Simulation summary

| Crystal | Space group | System | Theory | Static k value | measured |
|---|---|---|---|---|---|
| RbO2Cl | Cmcm | +1% biaxial strain in the (001) plane, other dimensions held | r²SCAN+D4 | 6 | - |
| tetragonal HgNa₂Se₂ | I4/mmm | (001) in-plane biaxial strain of +1.6%, no out-of-plane cell relaxation | DFT-PBEsol | 8 | - |
| monoclinic BiInO₆Sb₂ | Pc | - | DFT-r2SCAN | 15 | - |
| triclinic Br₂Cl₄InLiNa₂ | P1 | uniaxially strained by +0.8% along [100] | DFT-r2SCAN | 7 | - |
| hexagonal KLaO₂ | P6₃/mmc | - | r²SCAN+D3(BJ)-ATM | 17 | - |
| orthorhombic PbSe₂Zn | Pmn2₁ | - | DFT-PBEsol | 16 | - |
| antifluorite Li₂O | - | (110) in-plane biaxial strain of +0.8% | DFT-PBEsol | 8 | Li2O (Fm-3m): static permittivity 8.06 (by infrared reflectivity, on a single crystal) |
| monoclinic In₂SSe₂ | Cc | - | DFT-r2SCAN | 13 | - |
| monoclinic ordered Cs₁.₅K₀.₅LiP | Pm | - | r²SCAN+D4 | 14 | - |
| orthorhombic BrH₄ILi₂O₂ | Pmm2 | uniaxially strained by -1% along [001] | r²SCAN+D3(BJ) | 12 | - |
| KRbAgRhF6 | F-43m | - | DFT-PBEsol | 15 | - |
| rhombohedral F₆PbPd | R3̄ | - | DFT-r2SCAN | 10 | - |